Computed values

| Formula | Space group | Case | experiment | Method | Remark | Result |
|---|---|---|---|---|---|---|
| ZnO | - | +2.25% biaxial (0001) strain at constant perpendicular cell length | unstrained ZnO (hexagonal, P63mc): band gap = 3.3 eV | PBE0@PBE | - | calculated minimum direct band gap 3.238 eV |
| LuAuGe | No. 186 | - | resistivity = 90 μΩ cm (polycrystal, 300 K) | PBEsol | doubtful | electron-phonon resistivity at 300 K 69.6 μΩ-cm |
| 3C-SiC | No. 216 | - | band gap = 2.2 eV (3C, 298 K) | GW (G0W0@PBE) | - | calculated band gap 2.15 eV |
| Sr2PdO3 | No. 71 | - | - | PBEsol | - | Debye temperature from elastic constants 430.5 K |
| B2 ZrRu | No. 221 | - | - | PBEsol | doubtful | mean Fermi speed 6.340 10⁵ m/s |
| frankdicksonite (BaF2) | - | +3% axial strain along [110] at fixed cross-section | unstrained BaF2 (Fm-3m): band gap = 10.6 eV (probably a direct gap, at 298 K, by two-photon absorption) | HSE06@PBE | - | calculated band gap 8.74 eV |
| RuIr | No. 123 | - | - | LDA | - | mean density of states in a window of roughly ±0.4 eV centred on E_F 0.883 states/eV per atom; enthalpy of mixing ΔH_mix with respect to pure Fm-3m iridium and Fm-3m ruthenium -91.69 meV/atom |
| BaCu2S2 | I4/mmm | - | BaCu2S2 (Pnma): volume = 19.51 Å³/atom (diffraction) | PBEsol | - | cell volume per atom 18.3 Å3/atom |
| Ta3NbC4 | Pm-3m | - | - | PBE | doubtful | mean density of states in a window of roughly ±0.4 eV centred on E_F 0.324 states/eV per atom |
| Ta2WN3 | No. 189 | - | - | r2SCAN | - | lowest zone-centre optic mode frequency (negative when imaginary) 151.4 cm⁻¹ |
| TiTaCo6 | P-6m2 | - | - | SevenNet-l3i5 (machine-learned potential) | without LO-TO splitting | highest Γ-point phonon frequency 274 cm⁻¹ |
| Pt | - | - | volume = 15.08 Å³/atom (diffraction) | PBEsol | - | cell volume per atom 15.0 Å3/atom |
| AuAg2Ga | No. 187 | - | - | PBEsol | - | ΔE_f -0.05 eV per atom |
| Ru3Rh | No. 187 | - | - | r2SCAN | - | resistivity–mean free path product in the basal plane 4.854 10⁻¹⁶ Ω m²; bulk resistivity × MFP, c direction 7.671 10⁻¹⁶ Ω m² |
| TaWRuC | P-6m2 | - | - | PET-MAD-S 1.6 (machine-learned potential) | - | cell volume per atom 13.2 Å3/atom |
| YNi2B2C | No. 139 | - | - | PBEsol | - | bulk resistivity × MFP, c direction 12.24 10⁻¹⁶ Ω m² |